Calculated properties

Calculations on Sc3InN4 (R-3m) (-4.5% uniaxial strain along [0001]) with DFT-PBEsol yield a calculated band gap of 0.56 eV.
With GW (G0W0 from PBE), we obtain for rock-salt cesium fluoride (Fm-3m) a calculated band gap of 8.22 eV. In the lab, it shows a band gap of 9.9 eV.
With GW (G0W0 from PBEsol), we obtain for cubic strontium fluoride (Fm-3m) a calculated band gap of 10.25 eV.
With GW (G0W0 from PBEsol), we obtain for ordered Na<sub>0.75</sub>Li<sub>0.25</sub>I (P-43m) a calculated band gap of 6.06 eV.
Calculations on fluorite calcium fluoride ((111) biaxial strain, ε = +1%) with HSE06@PBE yield a calculated band gap of 9.76 eV. Measurements on unstrained CaF2 (Fm-3m) find a band gap of 11.8 eV (indirect).
With GW (G0W0 from PBE), we obtain for LiPO<sub>2</sub> (P4mm) a calculated band gap of 1.61 eV.
Calculations on LiBiHf<sub>2</sub>O<sub>6</sub> (C2/m) ((001) biaxial strain, ε = +0.8%) with HSE06@PBE yield a calculated band gap of 4.36 eV.
Calculations on an isolated sheet of thallium gallium disulfide (TlGaS<sub>2</sub>) (in-plane ε<sub>xx</sub> = ε<sub>yy</sub> = +2%) with DFT (LDA) yield a calculated band gap of 1.15 eV.
With DFT-PBEsol, we obtain for an isolated sheet of ordered ZrSe<sub>1.5</sub>S<sub>0.5</sub> a calculated band gap of 0.38 eV.
With DFT-HSE06, we obtain for orthorhombic barium titanate a calculated band gap of 3.74 eV. Experiment gives BaTiO3 (P4mm) a band gap of 3.2 eV (undoped).
With BLYP, we obtain for an isolated sheet of lead bromide (PbBr<sub>2</sub>) (in-plane ε<sub>xx</sub> = ε<sub>yy</sub> = +4.8%) a calculated band gap of 2.54 eV.
With optB88-vdW, we obtain for PbSn<sub>4</sub>Te<sub>5</sub> (I4/mmm) a calculated band gap of 0.38 eV.
Calculations on In2AlGaSSe3 (P3m1) (+0.8% uniaxial strain along [1-100]) with HSE06@PBE yield a calculated band gap of 1.26 eV.
With DFT-PBEsol, we obtain for TaNbN (Cm) ((001) biaxial strain, ε = +1.6%) a calculated band gap of 0.00 eV.
Calculations on strontium aluminum tantalate (Sr<sub>2</sub>AlTaO<sub>6</sub>) (P4/mmm) ((001) biaxial strain, ε = +1%) with SCAN yield a calculated band gap of 1.35 eV.
Calculations on W<sub>3</sub>CrO<sub>12</sub> (P4/mmm) (at the lattice parameters of W<sub>3</sub>MoO<sub>12</sub>) with DFT-PBEsol (remark: doubtful) yield a calculated band gap of 0.00 eV.
With DFT-PBEsol, we obtain for Fe<sub>5</sub>Co<sub>4</sub>Ni (Cmmm) ((001) biaxial strain, ε = +2.4%) a calculated band gap of 0.00 eV.
Calculations on 2H-silicon carbide (P6<sub>3</sub>mc) ([0001], [1-100] shear strain component = +1.12%) with HSE06@PBE yield a calculated band gap of 3.20 eV. Experimentally, unstrained SiC (2H, P63mc) has a band gap of 3.3 eV (indirect).
With HSEsol, we obtain for Ge2SbGaSe5 (P3m1) a calculated band gap of 0.39 eV.
With DFT-PBE, we obtain for cubic lanthanum aluminate (Pm-3m) ((001) biaxial strain, ε = -0.8%) a calculated band gap of 3.33 eV. In the lab, unstrained LaAlO3 (perovskite) shows a band gap of 5.6 eV (d-state bandgap).
Calculations on Se<sub>3</sub>Cl<sub>2</sub> (P2<sub>1</sub>/c) (uniaxial strain ε = -2.4% along [100]) with HSE06@PBE yield a calculated band gap of 2.33 eV.
With DFT-PBEsol, we obtain for Mn<sub>2</sub>NiZn (P4/mmm) a calculated band gap of 0.00 eV.
With DFT-PBEsol, we obtain for Ag2IBr (Amm2) a calculated band gap of 0.17 eV.
With rev-vdW-DF2, we obtain for ordered SnS<sub>0.5</sub>Se<sub>0.5</sub> (Pmn2<sub>1</sub>) ((010) biaxial strain, ε = +1%) a calculated band gap of 0.73 eV.